We ran LDA on Ir2Pd (I4/mmm, no. 139) and found that its density of states within about 0.2 eV of the Fermi level is 1.215 states/eV per atom.
When ordered Ga0.5Al0.5Sb (Pmc21, no. 26) is calculated with MACE-MPA-0 (machine-learned potential), the volume is 29.8 Å³ per atom.
As measured, unstrained LiI (NaCl structure, Fm-3m) has a band gap of 6.1 eV. We ran GLLB-SC on rocksalt lithium iodide (-3% biaxial strain in the (001) plane) and found that its calculated band gap is 6.87 eV.
We ran WC on Bi2GeO6Zn (R3, no. 146) and found that its calculated smallest direct gap is 3.213 eV.
When BrI2K3 (P4/mmm, no. 123) is calculated with PBEsol, the static permittivity is 9.7.
When KLaO6Ti2 (P4/mmm, no. 123) is calculated with vdW-DF (remark: doubtful: it includes the strain energy of another functional's geometry), the energy of formation is -3.28 eV per atom.
We ran AM05 on Al2LaLuO6 (I-42m, no. 121) and found that its hole mass (harmonic mean over directions) is 1.070 m_e.
We ran PBE on ordered Cd0.2Hg0.8S (I-4m2, no. 119) and found that its volume is 26.8 Å³ per atom.
When unstrained Sn3N4 (Fd-3m) is measured, the band gap is 1.6 eV (powder, soft X-ray absorption and emission spectroscopy). When β-tin nitride (P63/m, no. 176) (+3% biaxial strain in the (0001) plane) is calculated with PBEsol+D3, the calculated band gap is 0.00 eV.
When unstrained LiNbO3 (R-3) is measured, the volume is 11.26 Å³/atom (diffraction). When ilmenite-type lithium niobate (R-3, no. 148) (+1.2% biaxial strain in the (0001) plane) is calculated with r2SCAN+D3(BJ), the volume is 11.2 Å³ per atom.
We ran PBE on Ag2AlGaO4 (P-3m1, no. 164) (remark: doubtful) and found that its elastic constant C11 is 246.9 GPa, its elastic constant C12 is 81.81 GPa, its elastic constant C33 is 411.7 GPa and its hole mass (harmonic mean over directions) is 3.970 m_e.
We ran PET-MAD-S 1.6 (machine-learned potential) on ordered Sc0.5In0.5N (C2/m, no. 12) (-1% biaxial strain in the (001) plane) and found that its energy relative to the unstrained cell is 3.215 meV/atom and its mean in-plane stress, positive in tension is -4.338 GPa.
When CaSn2Zn (P4/mmm, no. 123) is calculated with PBE, the lattice constant a is 4.636 Å, the lattice constant c is 4.570 Å, the density is 5.797 g/cm³ and the mean distance to the nearest neighbour is 3.255 Å.
When ordered Ca0.25Sr0.75O2 (R-3, no. 148) is calculated with LDA, the hole mass (harmonic mean over directions) is 1.363 m_e.
When CsF8KMn2 (P4/n, no. 85) is calculated with PBE+U, the net moment is 0.67 μB per atom.
When HfCrN2 (P3m1) is calculated with PET-OMat-S (machine-learned potential), the lowest optical phonon at the zone centre (negative if imaginary) is 121.5 cm⁻¹.
When Fe3CoB4 (Pm) is calculated with SevenNet-l3i5 (machine-learned potential), the volume is 8.0 Å³ per atom.
We ran SCAN on CrN3Ti2 (P-3m1, no. 164) and found that its density of states within about 0.2 eV of the Fermi level is 0.360 states/eV per atom, its spin polarisation near the Fermi level is -0.82 % and its largest spin moment on one atom is 2.623 μB.
When Mg2CdZnO4 (P3m1) (+1% biaxial strain in the (11-20) plane) is calculated with PET-OMat-S (machine-learned potential) (remark: without LO-TO splitting), the top optical phonon is 598 cm⁻¹.
We ran PET-OMat-S (machine-learned potential) on N4NbTa2Ti (P3m1, no. 156) (+1% biaxial strain in the (0001) plane, other dimensions held) and found that its energy relative to the unstrained cell is 4.822 meV/atom and its mean in-plane stress, positive in tension is 7.175 GPa.
We ran PBE on PbSSeZn (P3m1, no. 156) (remark: doubtful: the cell is unstable against strain in DFT) and found that its elastic constant C11 is 56.28 GPa, its elastic constant C12 is 25.80 GPa, its elastic constant C13 is 26.38 GPa, its elastic constant C33 is 56.31 GPa and its elastic constant C44 is -13.23 GPa.
We ran r2SCAN on MgMn2SbBi (P3m1) and found that its net moment is 0.03 μB per atom.
We ran PET-MAD-S 1.6 (machine-learned potential) on Ag2CMg2S (P4mm, no. 99) and found that its volume is 17.8 Å³ per atom.
Experiment gives BaCuFSe (P4/nmm) a band gap of 3.0 eV (P4/nmm, 298 K, bulk, undoped). When BaCuFSe (P4/nmm, no. 129) is calculated with r2SCAN, the calculated band gap is 1.67 eV.